| formula | space group | system | method | result | experiment |
|---|---|---|---|---|---|
| tetragonal NbO8Rb3 | I-42m, no. 121 | - | PBE | lattice constant a 7.182 Å; lattice constant c 8.264 Å; density 3.719 g/cm³; mean distance to the nearest neighbour 1.895 Å | a = 7.061, c = 8.063 Å (single crystal, single-crystal X-ray diffraction) |
| Br4CdHg | - | 2D slab, uniaxial strain ε_yy = +1.6%, y in-plane and ⊥ shortest lattice vector | PBE | energy relative to the unstrained cell 0.463 meV/atom; uniaxial stress, positive in tension 0.235 N/m | - |